Simulation summary

- Hf2Zr3Ti3N8 (P2/m), -4.5% biaxial strain in the (001) plane: SevenNet-l3i5 (machine-learned potential) mean atomic volume 10.5 Å3/atom
- diamond cubic Si: LDA mean atomic volume 19.8 Å3/atom [experiment: volume = 20.02 Å³/atom (diffraction)]
- HfTiO4 (P-421m), -1.6% biaxial strain in the (110) plane: PBE mean atomic volume 11.4 Å3/atom
- Au2CuSn3 (C2/m, No. 12): PBE mean atomic volume 22.3 Å3/atom
- GaP (P63/mmc): PBE mean atomic volume 17.5 Å3/atom [experiment: GaP (F-43m): volume = 20.24 Å³/atom (diffraction)]
- NaReS4 (I41/amd): SCAN mean atomic volume 27.6 Å3/atom
- Li2AuIn (F-43m, No. 216): r2SCAN mean atomic volume 17.1 Å3/atom [experiment: volume = 16.90 Å³/atom (diffraction)]
- LiPt6Pd (P4/mmm): PBE mean atomic volume 15.0 Å3/atom